{"compound": "wurtzite ZnS", "space_group": "P6₃mc, hexagonal", "method": "DFT (r2SCAN)", "high-frequency dielectric constant ε_∞": 5.31, "experiment": "ZnS (phase not stated): electronic permittivity 5.2 (optical dielectric constant)"}
{"compound": "InTe", "space_group": "Fm3̄m, cubic", "method": "BLYP", "remark": "the same as its TO mode, since it is a metal in this method", "longitudinal-optical (LO) phonon frequency at the Brillouin zone center [cm-1]": 51.6}
{"compound": "AlB2-type ZrB₂", "space_group": "P6/mmm, hexagonal", "method": "LAK", "bulk modulus B_0 [GPa]": 241, "experiment": "bulk modulus 218 GPa"}
{"compound": "rutile ZnF₂", "method": "MS2", "computed VBM–CBM gap [eV]": 3.70, "experiment": "band gap 7.0 eV"}
{"compound": "skutterudite CeRu₄P₁₂", "method": "rev-vdW-DF2", "formation energy from the elements [eV/atom]": -0.72}
{"compound": "chalcopyrite CdGeP₂", "method": "DFT (PBEsol)", "volume per atom [Å³/atom]": 22.1, "experiment": "volume 22.15 Å³/atom (diffraction)"}
{"compound": "orthorhombic ZnAs", "method": "LAK", "formation energy from the elements [eV/atom]": -0.20}
{"compound": "Ni2TiSn", "space_group": "Fm-3m", "method": "vdW-DF3-opt2", "net magnetic moment μ [μB per atom]": 0.00}
{"compound": "β-LiGaO₂", "method": "RPBE", "computed smallest direct gap [eV]": 3.22, "experiment": "band gap 5.6 eV (powder, optical band gap)"}
{"compound": "hexagonal close-packed Tc", "method": "MS2", "bulk modulus B_0 [GPa]": 326, "experiment": "bulk modulus 281 GPa"}
{"compound": "spinel MgCr₂O₄", "method": "optB88-vdW", "remark": "in its own antiferromagnetic order", "net magnetic moment μ [μB per atom]": 0.00}
{"compound": "K₄Ge(P₂S₆)₂", "space_group": "C2/c, monoclinic", "method": "LAK", "unit-cell edge length a [angstrom]": 12.272, "lattice parameter b [angstrom]": 7.853, "c-axis length [angstrom]": 23.319, "unit-cell angle β [deg]": 100.07}
{"compound": "Mg10Si3O14(OH)4", "space_group": "Pnn2", "method": "r2SCANh", "second-order elastic constant C33 [GPa]": 298, "second-order elastic constant C44 [GPa]": 94.9, "second-order elastic constant C66 [GPa]": 94.8}
{"compound": "full-Heusler Co₂TiGa", "method": "RPBE", "Co spin moment [Bohr magnetons]": 0.66}
{"compound": "Ba₃Ho₂P₄S₁₆", "space_group": "Pbcn, orthorhombic", "method": "DFT (r2SCAN)", "unit-cell edge length a [angstrom]": 19.261, "lattice parameter b [angstrom]": 10.336, "c-axis length [angstrom]": 12.676, "experiment": "a = 19.088, b = 10.248, c = 12.565 Å (293 K, diffraction, on the paper's own axes)"}
{"compound": "cubic TlI", "method": "DFT-LDA", "volume per atom [Å³/atom]": 33.5, "experiment": "volume 36.99 Å³/atom (diffraction)"}